Calculated properties

Formula & Symmetry & Case & Method & Remark & Result & experiment \\
\hline
AgH4C2N3S2 & P21/c & - & LDA & doubtful: it includes the strain energy of another functional's geometry & E_f -0.23 eV/atom & - \\
AuCuNiSn & Ama2 & - & r²SCAN & - & E_f -0.02 eV/atom & - \\
RuCo4 & I4/m & - & BEEF-vdW & - & density of states N(E) averaged over approximately EF ± 0.2 eV 1.529 states/eV per atom; spin polarization ratio near the Fermi energy -13.58 %; maximum spin magnetic moment on a single atom 1.105 μB & - \\
MgLa3N & Pmmm & -1% biaxial strain in the (010) plane & HSE12s & - & computed bandgap 0.00 eV & - \\
Mg2CdSe2Te & Cmc2_1 & - & WC & - & directionally averaged hole effective mass (harmonic mean) 0.428 m0 & - \\
C10H4N2S2 & P2_1/c & +2% biaxial strain in the (010) plane & HSE06+D3(BJ) & - & computed Eg^dir 2.772 eV; directionally averaged hole effective mass (harmonic mean) 2.683 m0; total energy per atom referenced to zero strain 0.471 meV/atom; mean in-plane stress σ∥ (positive = tensile) 0.289 GPa & - \\
rocksalt barium monoxide & - & +1.5% shear strain between [001] and [110] & PBEsol & doubtful & effective mass of electrons 0.49 m0 & unstrained BaO (phase not stated): electron mass 0.86 m_e (500 to 700 K, polaron, Hall mobility) \\
CsCl-type PdCu & - & - & r²SCAN & - & E_f -0.13 eV/atom & formation enthalpy -25.3 kJ/mol \\
Pt4Ni5 & I4/mmm & +0.8% biaxial strain in the (001) plane & PBEsol & - & net spin moment 0.49 μ_B/atom & - \\
CV2 & P-3m1 & +1% biaxial strain in the (11-20) plane & SCAN & - & ⟨vF⟩ 2.333 10⁵ m/s & - \\
AgGaGeSe4 & I-4 & - & PBEsol & - & V/N 24.4 Å³ per atom & - \\
Ti3Ni4 & I4/mmm & on the lattice of Ti3Pd4 & PBEsol & - & B0 55 GPa & - \\
Sr2LiAgP2 & Pmm2 & - & HSE06 & doubtful & effective mass of electrons 0.66 m0 & - \\
BaIn2O4 & R-3m & +1.8% shear strain between [1-100] and [11-20] & LDA & - & computed Eg^dir 1.220 eV & unstrained BaIn2O4 (monoclinic, P21/c): band gap 2.8 eV (powder, diffuse reflectance) \\
LaPtAuAl2 & P4/nmm & on the lattice of LaPtAuGa2 & LDA & - & density of states N(E) averaged over approximately EF ± 0.2 eV 0.636 states/eV per atom & - \\
TiAu2Zn & P4/mmm & on the lattice of TiAu2Al & LDA (VWN) & - & net spin moment 0.00 μ_B/atom & - \\